Calculated properties

PBE+D3 run on anglesite (PbSO4) (Pnma, No. 62) (remark: D3 may have made this false; of the electrons alone, at long wavelengths) finished: refractive index = 1.93, birefringence = 0.0231; vs experiment: refractive index = 1.88 (anglesite, at 589 nm, single value), size of the birefringence = 0.017 (anglesite, at 589 nm, gamma minus alpha)
revPBE run on MnSO4 (Cmcm) finished: volume = 13 Å³/atom; vs experiment: volume = 12.09 Å³/atom (diffraction)
PBE run on Ni2Mo3O8 (P63mc, No. 186) finished: lattice constant a = 5.775 Å, lattice constant c = 9.946 Å; vs experiment: a = 5.757, c = 9.88 Å (300 K, powder diffraction)
revPBE run on pseudo-hollandite TlCr5Se8 finished: lattice constant a = 19.298 Å, lattice constant b = 3.715 Å, lattice constant c = 9.148 Å, cell angle β = 106.05 degrees; vs experiment: a = 18.699, b = 3.594, c = 8.942 Å (diffraction, on the paper's own axes)
HSE06+D3 run on zinc-blende BeSe finished: computed band gap = 3.4 eV; vs experiment: band gap = 4.3 eV (adamantine, 300 K)
mTASK run on Ba2V2Te2O11 (P21/m), on the r2SCAN structure finished: computed least direct gap = 4.12 eV
HSE06 run on Cu3CdTi4O12 (Im-3, No. 204), geometry optimized at the r²SCAN-D4 level (remark: on the structure from r²SCAN+D4, of the electrons alone, at long wavelengths) finished: refractive index = 2.45, birefringence = 0.000
PBE run on IrSn2 (Fm-3m) finished: lattice constant a = 6.435 Å; vs experiment: a = 6.34 Å (cF12)
r2SCAN, at 300 K with vibrations run on Ag finished: volume = 18 Å³/atom; vs experiment: volume = 17.06 Å³/atom (diffraction)
rev-vdW-DF2 run on lacunar spinel GaV4Se8 (F-43m, No. 216) finished: net moment = 0.4 μB/atom; vs experiment: GaV4Se8 (rhombohedral distorted lacunar spinel, R3m): saturation moment per atom = 0.06538 μB (1.8 K, SQUID magnetometry)
vdW-DF2 run on spinel FeCr2O4 finished: elastic constant C33 = 203 GPa, elastic constant C44 = 84.6 GPa, elastic constant C66 = 84.6 GPa; vs experiment: C44 = 116.7 GPa (chromite, single crystal, 298 K)
PBE run on Cr2O3 (R-3c, No. 167) finished: volume = 10 Å³/atom; vs experiment: volume = 9.64 Å³/atom (diffraction)